Computed values

formula	symmetry	case	functional	volume [Å³ per atom]	experiment
ordered Ga0.5Al0.5As	P3m1, No. 156	at 1.5 GPa	PET-OMat-S (machine-learned potential)	23.1	-
Pt2TiSe6	P-3m1, No. 164	+2.4% biaxial strain in the (0001) plane	PBE+D3(BJ)	20.9	-
AlFe2W	I4/mmm, No. 139	-	optB86b-vdW	12.4	-
AlIn2P2As	P3m1, No. 156	-	GFN1-xTB (tight binding)	24.8	-
TaLiO3	P4/mbm, No. 127	-	GGA-PBE	11.6	TaLiO3 (R3c): volume = 10.56 Å³/atom (diffraction)
MoW2O9	P-3m1, No. 164	-0.75% biaxial strain in the (0001) plane	GGA-PBEsol	13.6	-
AuRb3O2	R-3c, No. 167	-	GGA-PBE	26.3	-
Si	P63/mmc	-	r²SCAN	13.8	Si (Fd-3m): volume = 20.02 Å³/atom (300 K, diffraction)